First-principles data

| crystal | symmetry | system | theory | remark | static k value | lab value |
|---|---|---|---|---|---|---|
| SrIn2O4 | Pnma | -3% biaxial strain in the (010) plane, other dimensions held | DFT (PBEsol) | - | 12.7 | unstrained SrIn2O4 (Pnma): static permittivity 11.2 (polycrystal, infrared reflectivity) |
| β-NaFeO2-type MgSiN₂ | - | - | r2SCAN+D3(BJ) | - | 8.2 | static permittivity 9.5 (powder) |
| Cs2GeF2Cl4 | I4/mmm | +3% biaxial strain in the (001) plane | DFT (r2SCAN) | - | 5.9 | - |
| Cd2 Cu1 Ga1 S4 | I4̄ | - | DFT (PBEsol) | doubtful | 11.1 | - |
| As1 Be2 P3 Si2 | C2 | - | DFT (PBEsol) | doubtful | 11.1 | - |
| Li4HfPtO6 | C2 | - | r2SCAN+D3(BJ)-ATM | - | 18.1 | - |
| F6 Sr1 Te1 | C2/m | - | DFT (PBEsol) | - | 6.2 | - |
| Bi1 Rb1 Se1 Te1 | R3m | at the lattice parameters of RbBiSTe | DFT (r2SCAN) | - | 29.7 | - |
| F1 H2 Li3 | Immm | - | DFT (r2SCAN) | - | 10.5 | - |
| Cu1 K1 Na2 O2 | I4/mmm | - | DFT (r2SCAN) | - | 9.3 | - |
| AsPO4 | Cmcm | - | DFT (PBEsol) | doubtful: two programs disagree under PBEsol | 47.2 | - |
| Li2AgGa3O6 | C2/m | - | DFT (PBEsol) | - | 30.8 | - |
| Bi1 O6 Sb1 Sr2 | R3̄ | - | DFT (r2SCAN) | - | 29.8 | - |
| Cl2 Cs2 F4 Se1 | I4/m | - | DFT (r2SCAN) | - | 6.9 | - |
| chalcopyrite ZnSiN₂ | - | ε_biax = +2% in the (110) plane, all other strains zero | DFT (r2SCAN) | - | 9.9 | - |
| chalcopyrite AgGaS₂ | - | - | r2SCAN+D3(BJ) | - | 8.9 | static permittivity 8.41 (average over crystal directions) |
| As1 La1 O4 | I4₁/amd | at the lattice parameters of InAsO₄ | DFT (PBEsol) | - | 10.6 | - |
| Mg1 Se2 Te3 Zn4 | P1 | - | DFT (PBEsol) | - | 10.5 | - |
| Al1 N4 Sc1 Y2 | I4̄ | - | DFT (PBEsol) | - | 12.4 | - |
| Ca4 Ga6 O13 | I4̄3m | - | DFT (r2SCAN) | - | 7.1 | - |
| O3 Sn1 Sr1 | Cmcm | - | DFT (PBEsol) | - | 12.9 | O3 Sn1 Sr1 (Pnma): static permittivity 12 (ceramic) |
| CdSbO2Cl | P21/m | - | DFT (r2SCAN) | - | 14.0 | - |
| ordered Mg₀.₄Cd₀.₆Se | I4̄m2 | - | DFT (PBEsol) | doubtful | 9.3 | - |
| Mg1 Na2 Se4 Zr1 | P2/m | -0.5% (010) biaxial strain | DFT (PBEsol) | doubtful | 38.3 | - |
| O7 Si2 Sr1 Zr1 | Cmcm | - | DFT (PBEsol) | - | 10.8 | - |
| Ca2 F1 Sb1 | Pmmn | - | DFT (PBEsol) | doubtful: two programs disagree under PBEsol | 15.8 | - |
| Ge1 In2 Mg1 N4 | I4̄2m | - | DFT (PBEsol) | doubtful | 11.6 | - |
| LaSF | P63/mmc | - | DFT (PBEsol) | - | 20.3 | - |
| NaAlAsH | P63mc | - | DFT (r2SCAN) | - | 10.0 | - |
| Cd2Sn2S3Se | Cm | - | DFT (r2SCAN) | - | 38.0 | - |
| ordered Cs₀.₅Li₀.₅S | Imm2 | - | DFT (PBEsol) | - | 5.1 | - |
| AlPOSe3 | P1 | - | DFT (PBEsol) | - | 8.3 | - |